DFT results

Within revTPSS, chromium germanium carbide MAX phase (remark: in its own antiferromagnetic order) is found to have a net spin moment of 0.00 μB/atom.

Within r²SCAN-L, nickel phosphorus trisulfide (C2/m) (remark: in its own antiferromagnetic order) is found to have a net spin moment of 0.00 μB/atom.

Within rev-vdW-DF2, calcium iridate (Cmcm) (remark: in its own antiferromagnetic order) is found to have a net spin moment of 0.00 μB/atom. Measurements on CaIrO3 (Cmcm) find a saturation moment per atom of 0.008 μB (polycrystal, 5 K, SQUID magnetometry).

Heusler Rh2MnGe (Fm-3m) was studied in PBE+D3 (remark: in its own antiferromagnetic order), where its net spin moment equals 0.00 μB/atom. Experiment gives Rh2MnGe (Fm-3m) a saturation moment per atom of 1.07 μB (L2_1).